Computed values

| crystal | space group | system | functional | remark | result | lab value |
|---|---|---|---|---|---|---|
| ScMnCuPt | F-43m | - | rMS-RPBEl | - | magnetization M 1.1 μ_B/atom | - |
| InAl5P3N3 | P3m1 | - | r²SCAN | - | atomic volume 16 Å3/atom | - |
| cubic GaW₃ | #223 | - | r²SCAN | - | theoretical density 16.79 g/cm3; mean NN distance 2.559 Å; a-axis length 4.972 Å; ⟨d⟩ from the Ga site to its 12 NNs 2.779 Å | - |
| trigonal TaHf₂Se₄Te₂ | #156 | - | r²SCAN+D3(BJ) | without LO-TO splitting | highest-frequency Γ mode without LO–TO splitting 233 cm-1 | - |
| hexagonal Ag₅Sc | #189 | - | r²SCAN+SOC | - | DOS within ~0.2 eV of EF 0.510 states/eV per atom | - |
| monoclinic Fe₃Co₂ | #12 | (001)-plane biaxial strain: -2.4% | r²SCAN | - | wavenumber of the lowest-lying optical phonon at the Brillouin zone centre (negative if imaginary) 181.0 cm-1 | - |
| tetragonal MgAgCsTe₂ | #119 | uniaxial [100] strain of -1.5% | HSE | - | computed band gap 2.4 eV | - |
| monoclinic NiCo₂Ru₂ | #10 | -3% biaxial strain in (001), no Poisson relaxation | GGA-PBEsol | without LO-TO splitting | highest-frequency Γ mode without LO–TO splitting 308 cm-1 | - |
| orthorhombic Al₂GaTi₃ | #65 | - | HSE | without LO-TO splitting | highest-frequency Γ mode without LO–TO splitting 331 cm-1 | - |
| triclinic AuO₂F₆ | #2 | under 4 GPa | rev-vdW-DF2 | - | largest local magnetic moment (spin contribution) 0.419 μB | - |
| trigonal TiHf₂Se₃Te₃ | #156 | under 1.5 GPa | HSE06+D3(BJ) | - | computed band gap 0.0 eV | - |
| trigonal AlGaPSb | #156 | - | GGA-PBEsol | - | Debye temperature from elastic wave velocities 335.8 K | - |
| tetragonal PtW₂ | #140 | - | EAM (force field) | - | wavenumber of the lowest-lying optical phonon at the Brillouin zone centre (negative if imaginary) 93.25 cm-1 | - |
| trigonal Cd₃MgSe₂Te₂ | #156 | under 8 GPa | BLYP+SOC | - | computed Eg (direct) 0.518 eV | - |
| orthorhombic Ba₄P₂O | #64 | - | r²SCAN | - | heat of formation -1.7 eV atom⁻¹ | - |
| Nb2VAu2 | I4/mmm | - | GGA-PBEsol | - | resistivity–mean free path product in the basal plane 9.986 10⁻¹⁶ Ω m²; product of resistivity and electron mean free path along the c direction 15.40 10⁻¹⁶ Ω m²; Poisson's ratio (Hill) 0.387; longitudinal wave speed cL in a polycrystal 4.539 km s⁻¹; shear sound speed (polycrystalline) 1.948 km s⁻¹; Debye temperature from elastic wave velocities 258.1 K | - |
| kesterite CZTSe | - | -3% strain along [001], no Poisson relaxation | HSE | - | computed band gap 0.8 eV | unstrained Cu2ZnSnSe4 (I-4): band gap = 0.98 eV (powder, diffuse reflectance) |
| MgHfP2 | R-3m | - | HISS | - | atomic volume 19 Å3/atom | - |
| orthorhombic CoTeI | #59 | uniaxial [100] strain of +1.6% | HSE | - | computed band gap 0.0 eV | - |
| monoclinic AgYSr₂S₄ | #10 | - | GGA-PBEsol | - | heat of formation -1.7 eV atom⁻¹ | - |
| orthorhombic TaAsSe | #57 | - | r²SCAN | - | bulk elastic modulus 128 GPa | - |
| orthorhombic Hf₂MgCaO₆ | #44 | - | r²SCAN | - | theoretical density 7.025 g/cm3; mean NN distance 2.080 Å; a-axis length 5.726 Å; cell length b 7.846 Å; unit-cell edge length c 5.445 Å; ⟨d⟩ from the Mg site to its 5 NNs 2.148 Å | - |
| hexagonal InAgHf | #194 | - | WC | - | DOS within ~0.2 eV of EF 0.717 states/eV per atom | - |
| tetragonal CoRu₂W | #123 | - | GGA-PBEsol | - | ρ0λ averaged over transport directions 7.202 10⁻¹⁶ Ω m²; resistivity–mean free path product in the basal plane 6.867 10⁻¹⁶ Ω m²; product of resistivity and electron mean free path along the c direction 7.983 10⁻¹⁶ Ω m²; Poisson's ratio (Hill) 0.274; longitudinal wave speed cL in a polycrystal 6.293 km s⁻¹; shear sound speed (polycrystalline) 3.513 km s⁻¹ | - |